DFT results

1. monoclinic LaYTl2Te4 (space group P2/m): DFT (r2SCAN) density 6.495 g/cc, mean NN distance 3.227 Å, a 7.906 Å, unit-cell edge length b 4.560 Å, lattice constant c 8.546 Å, ∠(a, c) of the conventional cell 107.9 deg
2. orthorhombic Sc3InO4Cl2Br2 (space group Fmm2): r²SCAN+D3(BJ) density 3.843 g/cc, mean NN distance 2.239 Å, a 7.068 Å, unit-cell edge length b 7.918 Å, lattice constant c 16.81 Å, average distance from Sc to its 4 nearest neighbors 2.101 Å
3. orthorhombic Hf3Se (space group Cmcm): DFT (r2SCAN) density 12.76 g/cc, mean NN distance 2.752 Å, a 3.567 Å, unit-cell edge length b 10.23 Å, lattice constant c 8.766 Å, mean distance between the Hf site and its first-shell neighbors 3.055 Å
4. cubic Y3GaO (space group Pm-3m): DFT (r2SCAN) density 5.681 g/cc, mean NN distance 2.538 Å, a 4.688 Å, mean Ga-site bond distance (CN = 12) 3.315 Å
5. monoclinic K2PbSTe (space group P2_1/m): DFT (r2SCAN) density 3.771 g/cc, mean NN distance 2.896 Å, a 9.109 Å, unit-cell edge length b 4.535 Å, lattice constant c 9.798 Å, ∠(a, c) of the conventional cell 104.5 deg
6. rhombohedral Au5In (space group R32): DFT (r2SCAN) density 16.82 g/cc, mean NN distance 2.910 Å, a 5.055 Å, lattice constant c 14.71 Å, mean Au-site bond distance (CN = 12) 2.947 Å
7. GaBiSSe3 (space group P1): DFT-PBEsol density 5.108 g/cc, mean NN distance 2.369 Å, a 5.002 Å, unit-cell edge length b 5.862 Å, lattice constant c 6.699 Å, mean Bi-site bond distance (CN = 4) 2.814 Å
8. AlB4P5 (space group R3m): DFT (r2SCAN) density 2.821 g/cc, mean NN distance 1.998 Å, a 3.318 Å, lattice constant c 41.70 Å, mean distance between the P site and its first-shell neighbors 2.006 Å
9. AuInTeSe (space group P1): DFT (r2SCAN) density 7.190 g/cc, mean NN distance 2.571 Å, a 4.505 Å, unit-cell edge length b 7.264 Å, lattice constant c 7.394 Å, average distance from Te to its 3 nearest neighbors 2.762 Å
10. tetragonal CuMg2AlTe4 (space group I-42m): DFT (r2SCAN) density 4.421 g/cc, mean NN distance 2.666 Å, a 6.230 Å, lattice constant c 12.57 Å, average distance from Mg to its 4 nearest neighbors 2.781 Å
11. MgHg3Te4 (space group P-43m): DFT (r2SCAN) density 6.730 g/cc, mean NN distance 2.819 Å, a 6.545 Å, average distance from Hg to its 4 nearest neighbors 2.845 Å, average distance from Mg to its 4 nearest neighbors 2.803 Å
12. orthorhombic BaSrMn2Sn2Sb2 (space group Amm2): DFT (r2SCAN) density 5.747 g/cc, mean NN distance 2.944 Å, a 5.234 Å, unit-cell edge length b 4.901 Å, lattice constant c 18.38 Å, average distance from Ba to its 17 nearest neighbors 3.880 Å
13. tetragonal KAg2CuO2 (space group I4/mmm): DFT (r2SCAN) density 5.861 g/cc, mean NN distance 2.137 Å, a 4.737 Å, lattice constant c 8.850 Å, mean Ag-site bond distance (CN = 4) 2.405 Å
14. Cu3YAl2O6 (space group C2/m): hybrid DFT (HSE06) density 5.141 g/cc, mean NN distance 1.897 Å, a 5.308 Å, unit-cell edge length b 9.203 Å, lattice constant c 5.946 Å, ∠(a, c) of the conventional cell 107.2 deg
15. SnTaNbS5O (space group Cm): DFT (r2SCAN) density 4.662 g/cc, mean NN distance 2.261 Å, a 13.42 Å, unit-cell edge length b 3.838 Å, lattice constant c 9.255 Å, ∠(a, c) of the conventional cell 121.8 deg
16. tetragonal DyMn2GeSi (space group I4mm): DFT-PBEsol density 7.959 g/cc, mean NN distance 2.474 Å, a 3.876 Å, lattice constant c 10.36 Å, mean Dy-site bond distance (CN = 16) 3.123 Å
17. BaCuP (space group P63/mmc): DFT (r2SCAN) density 5.502 g/cc, mean NN distance 2.727 Å, a 4.194 Å, lattice constant c 9.190 Å, mean Cu-site bond distance (CN = 3) 2.421 Å [experiment: a = 4.239 Å (X-ray diffraction)]
18. tetragonal CaMgW2O8 (space group I-4): DFT (r2SCAN) density 6.478 g/cc, mean NN distance 1.885 Å, a 5.115 Å, lattice constant c 10.97 Å, average distance from Ca to its 8 nearest neighbors 2.398 Å, average distance from Mg to its 8 nearest neighbors 2.321 Å
19. rhombohedral Mg3Cd4S5Se2 (space group R3m): DFT (r2SCAN) density 3.953 g/cc, mean NN distance 2.512 Å, a 4.154 Å, lattice constant c 70.88 Å, mean Cd-site bond distance (CN = 4) 2.553 Å
20. tetragonal AgSb (space group I4_1/amd): DFT-PBEsol density 8.820 g/cc, mean NN distance 3.001 Å, a 4.243 Å, lattice constant c 9.604 Å, mean Sb-site bond distance (CN = 12) 3.136 Å
21. Cs2CaBrClI2 (space group Immm): DFT (r2SCAN) density 3.716 g/cc, mean NN distance 3.163 Å, a 5.446 Å, unit-cell edge length b 5.742 Å, lattice constant c 19.29 Å, average distance from Cl to its 2 nearest neighbors 2.723 Å
22. Na2GeTeO6 (space group R-3): hybrid DFT (HSE06) density 5.476 g/cc, mean NN distance 1.970 Å, a 5.280 Å, lattice constant c 12.89 Å, mean Ge-site bond distance (CN = 6) 1.894 Å
23. rock-salt zinc oxide, -0.5% uniaxial strain along [001]: hybrid DFT (HSE06) density 6.929 g/cc, mean NN distance 2.127 Å, minimum first-shell distance around Zn 2.127 Å, distance from Zn to its farthest first-shell neighbor 2.141 Å, mean transverse strain ε_trans 0.191 % [experiment: unstrained ZnO (rock salt, Fm-3m): density = 6.91 g/cm³]
24. tetragonal NiPt4Al5 (space group P4/mmm): DFT (r2SCAN) density 11.64 g/cc, mean NN distance 2.610 Å, a 3.004 Å, lattice constant c 15.39 Å, mean distance between the Pt site and its first-shell neighbors 2.751 Å